crystal	space group	case	expt.	method	remark	net spin moment [Bohr magnetons per atom]
rhombohedral CsReF6	No. 148	-	-	r²SCAN	-	0.25
cubic ZrRuCoMg	No. 216	fixed ZrRuCoAl cell	-	r²SCAN	-	0.00
tetragonal RuPt6Ni	No. 123	-	-	MS0	-	0.21
tetragonal potassium ferrate(V)	No. 139	-	-	r²SCAN	-	0.62
rhombohedral TiNi4	No. 166	-	-	HSE06	doubtful: the cell isn't fully relaxed	0.67
cubic MnAg2Sn	No. 225	fixed MnPd2Sn cell	-	r²SCAN	-	1.05
Cd2MnReO6	Fm-3m	-	-	r²SCAN	doubtful	0.26
cubic MnRhCoGe	No. 216	under uniaxial strain of +1% in the [111] direction	MnRhCoGe (LiMgPdSn-type (Y-type) cubic Heusler, F-43m): saturation moment per atom 1.225 μB (5 K, vibrating sample magnetometry up to 50 kOe)	AM05	-	1.25
cubic MgCoIrSn	No. 216	-	-	HLE17	-	0.26
trigonal CsScMnI6	No. 149	(0001)-plane biaxial strain: -3%	-	LDA	-	0.56
orthorhombic Mn3Al2Si	No. 65	fixed Mn3Al2Ge cell	-	rVV10	-	1.08
USSe	Pnma	+0.5% uniaxial strain along [100]	unstrained USSe (Pnma): saturation moment per atom 0.3633 μB (2 K, SQUID magnetometry)	MVS	doubtful: the run may have ended in a false, metastable or unconverged electronic or spin state	0.67